| formula | symmetry | case | method | remark | result | measured |
|---|---|---|---|---|---|---|
| Zr2CN | Fmmm | - | SCAN | - | DOS near EF (about ±0.4 eV) 0.219 states/eV per atom | - |
| Ga2AlNP2 | Imm2 | at 20 GPa | PBE+D3(BJ) | - | lowest ω_opt(Γ) (< 0 if imaginary) 51.22 cm^-1 | - |
| In2SeS | Pmn21 | at 4 GPa | PBE | doubtful: the gap is so narrow that the bands may be inverted | direction-averaged hole mass mh (harmonic mean) 0.247 m_e | - |
| orthorhombic Cu4Au3 | Imm2 | - | PBEsol | - | distance from Cu to its farthest first-shell neighbor 2.916 Å | - |
| trigonal GeSi2 | P-3m1 | under uniaxial strain of -1.2% in the [1-100] direction | GFN1-xTB (tight binding) | without LO-TO splitting | highest optical phonon frequency at Γ 444 cm^-1 | - |
| tetragonal NbTiSr2O6 | I4/m | under uniaxial strain of +2% in the [100] direction | PW91 | - | DOS near EF (about ±0.2 eV) 0.215 states/eV per atom | - |
| cubic AlW4S8 | F-43m | - | WC | doubtful: it includes the strain energy of another functional's geometry | ΔEf -0.8 eV/atom | - |
| W2Se3Te | P3m1 | - | GW (G₀W₀@PBE) | - | calculated band gap 1.2 eV | - |
| hexagonal NbInC2 | P6_3mc | - | PBEsol | - | lowest ω_opt(Γ) (< 0 if imaginary) 57.16 cm^-1 | - |
| Al4PAsSb2 | Cm | +2% biaxial strain in the (100) plane | r2SCAN | - | strain energy 8.814 meV per atom; mean in-plane stress σ∥ (positive = tensile) 2.700 GPa | - |
| wurtzite CuI | - | - | AM05 | without LO-TO splitting | highest optical phonon frequency at Γ 153 cm^-1 | CuI (F-43m): highest zone-centre phonon 126 cm⁻¹ (300 K, inelastic neutron scattering) |
| GaInAsBi | R3m | - | PW91 | - | lowest ω_opt(Γ) (< 0 if imaginary) 33.77 cm^-1 | - |